Rb2Ag2CdHgSe4 (space group C222) by LDA (remark: doubtful: the gap is so narrow that the bands may be crossed or inverted) => calculated bandgap energy 0.13 eV
ZrPd14In (space group P4/mmm) by r²SCAN => density of states within about 0.4 eV of the Fermi energy 0.975 states/eV per atom
stannite Cu2HgGeTe4, Zn incorporated on the Hg sublattice, substituted fraction x = 1/4 by PET-OMat-S+D3(BJ) (machine-learned potential) => substitution energy E_sub -0.46 eV
zinc-blende ZnS (space group F-43m), B substituting for Zn, 1 in 27 by MACE-MPA-0 (machine-learned potential) => substitution energy E_sub 2.27 eV
AgInTeSe (space group I2_12_12_1) by HSE => E_f -0.48 eV/atom
InGaZnO4 (space group R3m), Cr incorporated on the In sublattice, substituted fraction x = 1/4 by optPBE-vdW (remark: doubtful) => calculated largest gap near EF 0.745 eV; vs experiment: undoped InGaZnO4 (R-3m): band gap = 3.27 eV (powder, optical gap)
Zr2Ti2VN5 (space group I4mm) by PET-OMat-S (machine-learned potential) (remark: without LO-TO splitting) => highest phonon wavenumber at q = 0 (without LO–TO splitting) 616 cm^-1
LaAsS (space group Pnma) by r²SCAN => lattice constant a 17.81 Å, b 3.976 Å, c 4.079 Å
Ca2LaY (space group P4mm) by HSE12s+SOC => calculated bandgap energy 0.00 eV
TiNbCAs (space group P-6m2), (11-20) surface, 8.1 Å film by rMS-RPBEl => E_vac − EF 3.80 eV
MgLaPd2Zn(100) surface (space group I-4m2), d_slab = 6.0 Å by SOGGA => density of states within about 0.2 eV of the Fermi energy 0.401 states/eV per atom
CoPt, (10-10) film, about 9 Å thick, with Pd for the outermost Pt by GGA-PBEsol => net magnetic moment μ 1.07 μ_B/atom
Ru3Ir2Ni (space group P3m1) by r²SCAN => calculated bandgap energy 0.00 eV
ramsdellite TiO2 (space group Pnma), Lu substituting for Ti, 1 in 8 by DSH => calculated largest gap near EF 3.882 eV, calculated electronic gap between occupied and empty levels 3.882 eV, net spin magnetization integrated over the cell 1 μB, maximum local spin moment 0.753 μB; vs experiment: undoped TiO2 (phase not stated): band gap = 3.1 eV (approximate)
Ir3Ni (space group P4/mmm) by GGA-PBEsol => E_f 0.02 eV/atom
In5GaAs2Sb4(100) surface (space group C2), d_slab = 13.4 Å by GGA-PBEsol => surface energy σ 0.45 J m⁻²
RbSnCl3 (space group P21/m) by LDA => E_f -1.69 eV/atom
Pd3Cu2(101) surface (space group P4/mmm), d_slab = 10.8 Å by HSEsol => calculated bandgap energy 0.00 eV
chalcopyrite ZnGeSb2 (space group I-42d) by r²SCAN => Voigt–Reuss–Hill shear modulus 32.73 GPa, Young's modulus E in the Hill approximation 81.56 GPa, elastic tensor component C11 83.77 GPa, elastic tensor component C12 38.34 GPa, elastic tensor component C13 38.35 GPa, elastic tensor component C33 83.92 GPa
Ti3In (space group Pm-3m), Au incorporated on the In sublattice, substituted fraction x = 1/8 by r²SCAN => lattice constant a 4.141 Å, average distance from the dopant site to its 12 nearest neighbors 2.906 Å, ΔV_atom/V_atom -0.907 %
Hf2S3Te (space group Pm), sheet, 2 layers by r2SCAN+rVV10 (remark: doubtful) => VBM depth below vacuum 5.13 eV
Pd12Ag3Cu (space group P4/mmm), neutral Pd on the Ag site (site 1 of 2), supercell of 32 atoms by BEEF-vdW => density of states within about 0.4 eV of the Fermi energy 1.140 states/eV per atom
TaNbN2 (space group P-3m1) by SevenNet-l3i5 (machine-learned potential) => E_f -0.96 eV/atom
Mg4VO5(001) surface (space group I4/m), d_slab = 6.4 Å by r2SCAN+D3(BJ)-ATM (remark: not the ground state) => net magnetic moment μ 0.30 μ_B/atom